Formula	Space group	Case	Theory	Remark	Result	experiment
RbAgO	P4/nmm	-	revPBE+D3(BJ)	-	calculated band-gap energy 0.40 eV	-
Sc2InGaO6	R3	+0.5% biaxial strain in the (0001) plane	PW91	doubtful	direction-averaged hole mass m_h (harmonic mean) 2.658 m_0	-
Ca4PBiO	I4mm	-	GGA-PBE	-	average electron effective mass 0.26 m_0	-
Sc2In3Al3N8	Cmm2	-	LDA	-	direction-averaged hole mass m_h (harmonic mean) 0.853 m_0	-
Ga2AlP3	I-4m2	-	r²SCAN	-	V/N 20.4 Å^3/atom	-
Ti2Si3C5	R3m	+2.4% biaxial strain in the (0001) plane, other dimensions held	rSCAN	doubtful	average electron effective mass 0.79 m_0	-
scheelite SrWO4	I41/a	at 10 GPa	GGA-PBEsol	doubtful	direction-averaged hole mass m_h (harmonic mean) 2.218 m_0	-
TaMoN2	Imm2	-1.2% uniaxial strain along [010]	GGA-PBEsol	-	maximum first-shell bond length around tantalum 2.196 Å; mean transverse normal strain 0.320 %	-
KNN (KNaNb2O6)	R3	-	GGA-PBE	-	lattice parameter along the a axis 5.449 Å; unit-cell edge length c 16.89 Å; volumetric mass density 3.944 g/cm³; mean nearest-neighbor separation 2.034 Å	Na0.5K0.5NbO3 (alloy, Amm2): density 4.46 g/cm³ (ceramic, hot pressed, 98.9% dense)
Li5SbO5	C2/m	+3% uniaxial strain along [001], other dimensions held	GGA-PBE	-	elastic strain energy 5.059 meV per atom; longitudinal stress in uniaxial tension (+) or compression (−) 4.998 GPa	-
Cd6SSe2Te3	Cm	-	Stillinger-Weber (force field)	-	V/N 30.2 Å^3/atom	-
MnPtPdNi	Pmmm	-	GGA-PBEsol	-	volumetric mass density 13.02 g/cm³; mean nearest-neighbor separation 2.635 Å; lattice parameter along the a axis 3.662 Å; lattice parameter b 3.789 Å; unit-cell edge length c 3.816 Å; average distance from the Mn site to its 12 nearest neighbors 2.656 Å	-
SnGe3O8	C2/m	-	PBE0@PBE	-	calculated E_g^dir 4.106 eV	-
MgZn6O7	Imm2	+1% biaxial strain in the (001) plane	GGA-PBE	-	V/N 12.4 Å^3/atom	-
ordered MgS0.8Se0.2	I4/mmm	-	LDA	-	direction-averaged hole mass m_h (harmonic mean) 0.458 m_0; Voigt–Reuss–Hill shear modulus 55.62 GPa; VRH-averaged elastic modulus E 135.6 GPa; elastic stiffness constant C11 153.9 GPa; elastic stiffness constant C12 45.33 GPa	-
Fe4Co2PtNi	Amm2	-2.4% uniaxial strain along [100]	GGA-PBEsol	-	lattice parameter along the a axis 2.641 Å; lattice parameter b 5.672 Å; unit-cell edge length c 12.25 Å; volumetric mass density 10.77 g/cm³; mean nearest-neighbor separation 2.419 Å; shortest Co–X distance (X in the first shell) 2.383 Å	-
W2Mo	P-3m1	+3% biaxial strain in the (0001) plane	GGA-PBE	-	V/N 16.5 Å^3/atom	-
In3Ga2N3As2	Imm2	-	GGA-PBE	-	mean density of states in a window of roughly ±0.2 eV centred on E_F 0.126 states/eV per atom	-
Mn2ZnTe3	P-3m1	-1.5% uniaxial strain along [0001]	GGA-PBEsol	-	V/N 21.8 Å^3/atom	-
ordered Mg0.25Zn0.75O	Pmm2	+1.5% biaxial strain in the (001) plane, other dimensions held	SCAN	-	elastic strain energy 5.459 meV per atom; average in-plane stress (tensile positive) 4.797 GPa	-
Hf2ZrC3	P-3m1	-	PET-OMAD-S (machine-learned potential)	-	heat of formation -0.98 eV/atom	-
InGa3AlSb5	Imm2	-1.2% biaxial strain in the (001) plane	GGA-PBE	-	lattice parameter along the a axis 4.415 Å; lattice parameter b 4.417 Å; unit-cell edge length c 31.73 Å; volumetric mass density 5.153 g/cm³; mean nearest-neighbor separation 2.705 Å; shortest In–X distance (X in the first shell) 2.823 Å	-
Hf2ZrS6	-	2D sheet, +2% biaxial strain in its plane	SCAN	doubtful	average electron effective mass 0.52 m_0	-
AgNdO2	I41/amd	-	GGA-PBE	-	density of states at the Fermi level 0.367 states/eV per atom; spin polarization ratio near the Fermi energy 90.67 %; largest atomic spin magnetic moment 2.848 Bohr magnetons	-
SnBi2S2Te2	I-4m2	-	GGA-PBE	-	volumetric mass density 6.684 g/cm³; mean nearest-neighbor separation 2.936 Å; lattice parameter along the a axis 6.126 Å; unit-cell edge length c 11.33 Å; first-shell ⟨d⟩ at the Bi site 3.029 Å	-
InGaCuO4	R3m	-	GGA-PBE	without LO-TO splitting	top zone-centre optical mode 600 1/cm	-
Ni2PI	Cm	+2.4% biaxial strain in the (001) plane	GGA-PBE	-	mean density of states in a window of roughly ±0.2 eV centred on E_F 0.685 states/eV per atom; elastic strain energy 11.01 meV per atom; average in-plane stress (tensile positive) 3.935 GPa	-
Ga2AlP2Sb	P3m1	-	LDA	without LO-TO splitting	top zone-centre optical mode 406 1/cm	-
AlSi2NbO8	I-4m2	-	GGA-PBEsol	-	direction-averaged hole mass m_h (harmonic mean) 1.742 m_0	-
ZrMoN2	P-6	-	SevenNet-l3i5 (machine-learned potential)	-	elastic stiffness constant C44 69.87 GPa; VRH Poisson's ratio 0.398; speed of sound (longitudinal, polycrystalline) 6.686 km/s; speed of sound (shear waves, polycrystal) 2.751 km/s; Debye temperature (elastic) 406.3 K	-
Ti5Pt5Ge3Si2	R3m	-	LAK	doubtful: it includes the strain energy of another functional's geometry	heat of formation -0.97 eV/atom	-
Ga3AlN4	Cm	+2.4% uniaxial strain along [001]	HSE06@PBE	-	calculated E_g^dir 3.573 eV	Ga3AlN4 (alloy, P63mc): band gap 3.95 eV (film, 106 nm, 300 K, spectroscopic ellipsometry)